Crystal & Space group & System & Functional & Remark & Result & measured \\
\hline
KCo3Sn3 & Pmmn & - & PBE & - & maximum spin magnetic moment on a single atom 1.370 Bohr magnetons & - \\
tetragonal Ba$_{2}$MnNbO$_{6}$ & I4/mmm & - & r2SCAN & - & maximum spin magnetic moment on a single atom 3.680 Bohr magnetons & - \\
Gd2Ti2O5Se2 & I4/mmm & - & PBE+U & - & maximum spin magnetic moment on a single atom 6.860 Bohr magnetons & - \\
orthorhombic Mg$_{8}$Mn$_{2}$Zn$_{3}$C$_{4}$ & Cmmm & - & PBE & - & maximum spin magnetic moment on a single atom 2.460 Bohr magnetons & - \\
K3Na3NiO4 & P63mc & - & PBE+U & - & maximum spin magnetic moment on a single atom 1.760 Bohr magnetons & - \\
rhombohedral chromic fluoride & R$\bar{3}$c & spin-polarized, FM & PBEsol+U & - & maximum spin magnetic moment on a single atom 2.889 Bohr magnetons & CrF3 (R-3c): ordered moment = 3 μB (for Cr, 4.2 K) \\
RbMnBr3 & P63/mmc & spins alternating (0001) planes & PBE & - & maximum spin magnetic moment on a single atom 4.266 Bohr magnetons; energy relative to the FM-initialized state -56.04 meV per Mn atom & RbMnBr3 (CsNiCl3 type, P63/mmc): ordered moment = 3.6 μB (for Mn, extrapolated to 0 K, neutron diffraction) \\
TlMn3Fe4O12 & C2/m & - & PBE+U & - & maximum spin magnetic moment on a single atom 4.280 Bohr magnetons & - \\
cubic Mo$_{4}$GaSe$_{8}$ & - & (110) in-plane biaxial strain of -1.2% & PBEsol & - & maximum spin magnetic moment on a single atom 0.147 Bohr magnetons; strain energy E$_{s}$ 0.674 meV/atom; mean biaxial stress (tension positive) -1.573 GPa & - \\
cubic copper(II) aluminate & Fd$\bar{3}$m & - & LDA & - & maximum spin magnetic moment on a single atom 0.621 Bohr magnetons & - \\
rhombohedral Co$_{7}$SnO$_{12}$ & R$\bar{3}$ & - & r2SCAN & - & maximum spin magnetic moment on a single atom 1.730 Bohr magnetons & - \\
monoclinic Ca$_{2}$V$_{2}$CrO$_{8}$ & C2/m & - & PBE+U & - & maximum spin magnetic moment on a single atom 2.920 Bohr magnetons & - \\
RbFeCl3 & P63/mmc & -1% biaxial strain in the (0001) plane & HSEsol & - & maximum spin magnetic moment on a single atom 3.635 Bohr magnetons & unstrained RbFeCl3 (P63/mmc): ordered moment = 2 μB (for Fe, 1.6 K, neutron powder diffraction) \\
orthorhombic Ca$_{2}$CoNi$_{2}$Ge$_{2}$ & Pmma & - & PBE & - & maximum spin magnetic moment on a single atom 0.720 Bohr magnetons & - \\
Ir2Mn4O9 & P-3c1 & - & PBE+U & - & maximum spin magnetic moment on a single atom 4.430 Bohr magnetons & - \\
rhombohedral trinickel tellurate & R3 & spin-polarized, FM & r2SCAN & - & maximum spin magnetic moment on a single atom 1.653 Bohr magnetons & Ni3TeO6 (R3): ordered moment = 1.93 μB (for Ni, 1.5 K, neutron powder diffraction) \\
orthorhombic RbFeZr$_{2}$O$_{6}$ & Amm2 & - & HSE06 & not the ground state & maximum spin magnetic moment on a single atom 3.796 Bohr magnetons & - \\
rutile-type nickelous fluoride & - & - & RPBE & not the ground state & maximum spin magnetic moment on a single atom 1.732 Bohr magnetons & ordered moment = 2 μB (rutile, for Ni) \\
SrMnOF4 & Fdd2 & - & PBE+U & - & maximum spin magnetic moment on a single atom 2.870 Bohr magnetons & - \\
Ba3Co2MoO9 & P63/mmc & - & r2SCAN & - & maximum spin magnetic moment on a single atom 0.000 Bohr magnetons & - \\
orthorhombic Sr$_{2}$GdAu$_{8}$Sn$_{3}$ & Pnnm & - & PBE+U & - & maximum spin magnetic moment on a single atom 6.920 Bohr magnetons & - \\
Cu2MnF8 & P21/c & - & r2SCAN & - & maximum spin magnetic moment on a single atom 2.930 Bohr magnetons & - \\
NaFeSn3O8 & Cm & - & r2SCAN & - & maximum spin magnetic moment on a single atom 4.130 Bohr magnetons & - \\
MnAlF5 & Cmcm & spins alternating (001) planes & optB86b-vdW+U & - & maximum spin magnetic moment on a single atom 4.705 Bohr magnetons & MnAlF5 (phase not stated): ordered moment = 4.05 μB (for Mn, 1.2 K) \\
CoNiSiO4 & P21/c & - & r2SCAN & - & maximum spin magnetic moment on a single atom 2.710 Bohr magnetons & - \\
tetragonal La$_{2}$AlRuSe$_{6}$ & P4/mmm & - & PBEsol & doubtful & maximum spin magnetic moment on a single atom 0.985 Bohr magnetons & - \\
triclinic LiCrMn$_{3}$O$_{8}$ & P$\bar{1}$ & - & HSE06 & - & maximum spin magnetic moment on a single atom 2.968 Bohr magnetons & - \\
monoclinic Cr$_{2}$SeO$_{5}$ & C2/m & - & r2SCAN & - & maximum spin magnetic moment on a single atom 3.660 Bohr magnetons & - \\
manganese(II) aluminate spinel & Fd$\bar{3}$m & (001) in-plane biaxial strain of -2.4% & PBEsol & - & maximum spin magnetic moment on a single atom 3.791 Bohr magnetons; strain energy E$_{s}$ 9.311 meV/atom; mean biaxial stress (tension positive) -6.384 GPa & unstrained MnAl2O4 (cubic, Fd-3m): ordered moment = 3.91 μB (for Mn, 4.2 K) \\
monoclinic VMoNbO$_{6}$ & Cm & - & PBE & - & maximum spin magnetic moment on a single atom 1.817 Bohr magnetons & - \\
tetragonal lithium cobalt(II) phosphate & I$\bar{4}$ & - & LDA+U & - & maximum spin magnetic moment on a single atom 2.473 Bohr magnetons & LiCoPO4 (olivine, Pnma): ordered moment = 3.35 μB (for Co) \\
monoclinic Pb$_{3}$FeTa$_{2}$O$_{9}$ & Cm & - & PBE+U & - & maximum spin magnetic moment on a single atom 3.750 Bohr magnetons & - \\